Simulation summary

CaMg2Bi2 (P-3m1), -1.5% uniaxial strain along [0001] by DFT (LDA) (remark: without LO-TO splitting) => highest phonon wavenumber at q = 0 (without LO–TO splitting) 242 cm^-1
cubic indium bismuthide (Fm-3m, #225) by DFT (LDA) (remark: without LO-TO splitting) => highest phonon wavenumber at q = 0 (without LO–TO splitting) 101 cm^-1
tetragonal ordered Ta0.5Nb0.5O2 (P-421m, #113) by MACE-MPA-0 (machine-learned potential) (remark: without LO-TO splitting) => highest phonon wavenumber at q = 0 (without LO–TO splitting) 665 cm^-1
orthorhombic ordered Ba0.5Sr0.5TiO3 (Pmm2, #25), at 9 GPa by DFT-PBEsol (remark: without LO-TO splitting) => highest phonon wavenumber at q = 0 (without LO–TO splitting) 773 cm^-1
rhombohedral TiWCN (R3m, #160) by PET-OMAD-S (machine-learned potential) (remark: without LO-TO splitting) => highest phonon wavenumber at q = 0 (without LO–TO splitting) 718 cm^-1
orthorhombic Y2Re4GaGeC2 (Amm2, #38) by PET-OMat-S (machine-learned potential) (remark: without LO-TO splitting) => highest phonon wavenumber at q = 0 (without LO–TO splitting) 858 cm^-1
B1 strontium sulfide by DFT-PBE (remark: without LO-TO splitting) => highest phonon wavenumber at q = 0 (without LO–TO splitting) 173 cm^-1; vs lab value: zone-centre TO phonon = 194 cm⁻¹ (NaCl type)
tetragonal ordered Zr0.5Ti0.5O2 (I-4m2, #119), -3% axial strain in the [001] direction by DFT-PBE (remark: without LO-TO splitting) => highest phonon wavenumber at q = 0 (without LO–TO splitting) 627 cm^-1; vs lab value: unstrained Zr0.5Ti0.5O2 (alloy, Pbcn): highest zone-centre phonon = 799 cm⁻¹ (Raman spectroscopy)